Computed values

When CuGaO2 (Pna21) is measured, the band gap is 1.47 eV (powder, diffuse reflectance absorption edge). WC predicts that 2H-copper(I) gallium oxide [P63/mmc] has a calculated direct band gap of 1.630 eV. PBE0@PBE predicts that GaIn2N3 [P-3m1] has a calculated direct band gap of 2.468 eV. In experiments on unstrained Si3N4 (P31c), the optical gap is 5.6 eV (powder, diffuse reflectance edge). HSE06@PBE gives alpha-Si3N4 [P31c] (-3% biaxial strain in the (0001) plane, other dimensions held) a calculated direct band gap of 6.568 eV. HSE06@PBE predicts that SnC [P63mc] has a calculated direct band gap of 1.479 eV. Measurements on unstrained ZnS (cubic, F-43m) find a band gap of 3.68 eV (298 K). r²SCAN gives zinc blende ZnS [F-43m] ((001) in-plane biaxial strain of -2%) a calculated direct band gap of 2.879 eV. PBE gives SnTiO4 [Pmn21] a calculated direct band gap of 1.697 eV. HSE06 predicts that 1T-hafnium disulphide has a calculated direct band gap of 2.701 eV. As measured, SiC (cubic, F-43m) has a smallest direct gap of 6.0 eV (300 K). SCAN predicts that carborundum [R-3m] has a calculated direct band gap of 2.129 eV. GW (G0W0@PBE) predicts that BiSbSeTe2 [R3m] (at 6 GPa) (remark: doubtful: the gap is so narrow that the bands may be crossed or inverted) has a calculated direct band gap of 0.103 eV. PBE+D3 gives ZnSiN2 [R3m] a calculated direct band gap of 0.662 eV. rev-vdW-DF2 predicts that ScGe2SbTe5 [P3m1] (+3.6% uniaxial deformation along [11-20]) has a calculated direct band gap of 0.334 eV. r²SCAN gives lead zirconate titanate 50/50 [P4/mmm] a calculated direct band gap of 2.722 eV. GW (G0W0@PBE) predicts that AlNi2Ti2P [R3m] (keeping the Ti2Pt2AlP lattice) has a calculated direct band gap of 0.671 eV. WC predicts that hafnium zirconate [I41/a] has a calculated direct band gap of 4.235 eV. In experiments on unstrained ZnTe (F-43m), the band gap is 2.39 eV (2 K). HSE06@PBE gives zinc-blende ZnTe ((110) in-plane biaxial strain of +1%) a calculated direct band gap of 2.080 eV. PBE gives Zn5S4Se [R3m] (-2.25% uniaxial deformation along [11-20], cell otherwise fixed) a calculated direct band gap of 1.444 eV. GW (G0W0@PBE) predicts that rosiaite-type calcium metaantimonate (+2.25% uniaxial deformation along [1-100]) has a calculated direct band gap of 4.972 eV. HSE06 gives TiSi3O8 [P3] a calculated direct band gap of 6.061 eV. HSE06@PBE predicts that MgSrSe2 [R-3m] (ε_biax = -2.25% in the (0001) plane, all other strains zero) has a calculated direct band gap of 3.603 eV. Measurements on RbI (Fm-3m) find a band gap of 6.1 eV (rocksalt). PBE gives rock-salt rubidium iodide a calculated direct band gap of 3.771 eV. GW (G0W0@PBE) predicts that Al2GaP3 [P3m1] has a calculated direct band gap of 3.057 eV. B3LYP gives Nb2KRbO6 [P4/mmm] (+1.6% uniaxial deformation along [001], cell otherwise fixed) a calculated direct band gap of 3.163 eV. WC gives half-Heusler TaFeSb [F-43m] a calculated direct band gap of 1.523 eV. LDA gives SnGeO4 [Cmmm] (+3% uniaxial deformation along [001], cell otherwise fixed) a calculated direct band gap of 0.486 eV.